First-principles data

GdAl<sub>2</sub>Ge<sub>2</sub> [P-3m1] by r²SCAN -> magnetic moment per atom 1.4 μB per atom
TiIrZnAl [F-43m] by r²SCAN -> ΔH<sub>f</sub> -0.7 eV per atom
ThCoB<sub>4</sub> [I4/mmm] by r²SCAN -> volume 11 Å³/atom
EuPdIn [Pnma] by GGA-PBE -> ΔH<sub>f</sub> -0.7 eV per atom
TlCdZrF<sub>7</sub> [Cmcm] by r2SCAN0 -> calculated band gap 7.4 eV
fluorite-type copper dialuminide [Fm-3m] by GGA-PBE -> volume 16 Å³/atom; vs expt.: CuAl2 (I4/mcm): volume = 14.96 Å³/atom (diffraction)
BiCmBr<sub>6</sub> [P-31c] by r2SCAN+rVV10 -> volume 35 Å³/atom
VNiB [Cmcm] by r²SCAN -> density 7.04 g/cm^3, energy relative to the most stable decomposition products 43 meV atom⁻¹, energy of cohesion 5.75 eV per atom, density of states at the Fermi level 0.61 per eV per atom
Gd2ZrPt2 [R-3] by r²SCAN -> ΔH<sub>f</sub> -1.0 eV per atom
Ta<sub>5</sub>Si<sub>3</sub>B [P6<sub>3</sub>/mcm] by GGA-PBE -> volume 15 Å³/atom
KInSiS4 [I-4] by r²SCAN -> calculated band gap 3.4 eV
Ta<sub>2</sub>S [P4/nmm] by r2SCAN+rVV10 -> magnetic moment per atom 0.0 μB per atom
LiTl2CrCl6 [P-3m1] by r2SCAN+U -> maximum on-site magnetic moment 2.73 μB, saturation magnetization 0.00 T, energy of the lowest non-ferromagnetic order relative to the ferromagnetic state -2 meV per magnetic atom
HoVRu<sub>5</sub>Ge<sub>2</sub> [P4/mmm] by GGA-PBE (remark: 4f levels left out) -> calculated band gap 0.0 eV
YHfNbO6 [Pc], start: r²SCAN by GW (G0W0@r2SCAN) -> calculated band gap 5.4 eV
SrB<sub>8</sub>O<sub>7</sub>N<sub>4</sub> [C2] by r²SCAN -> volume 11 Å³/atom
CoSnO3 [R-3] by r2SCAN+U -> maximum on-site magnetic moment 2.61 μB, saturation magnetization 0.00 T, energy of the lowest non-ferromagnetic order relative to the ferromagnetic state -4 meV per magnetic atom
cadmium metaborate (CdB<sub>2</sub>O<sub>4</sub>) [P2<sub>1</sub>/c] by HSE06 -> magnetic moment per atom 0.0 μB per atom
MnP-type cobalt monophosphide by GGA-PBE -> magnetic moment per atom 0.0 μB per atom
Mn<sub>2</sub>TiWO<sub>6</sub> [R3] by r²SCAN -> ΔH<sub>f</sub> -2.3 eV per atom
MgRu2Si [Fm-3m] by r²SCAN -> elastic shear modulus 92 GPa, modulus of elasticity 241 GPa
Na2TiO3 [C2/c] by r²SCAN -> volume 13 Å³/atom
CsNaGa<sub>2</sub>Te<sub>4</sub> [I422] by HSEsol -> magnetic moment per atom 0.0 μB per atom
BaMnO<sub>2</sub> [Cmcm] by r²SCAN -> ΔH<sub>f</sub> -2.3 eV per atom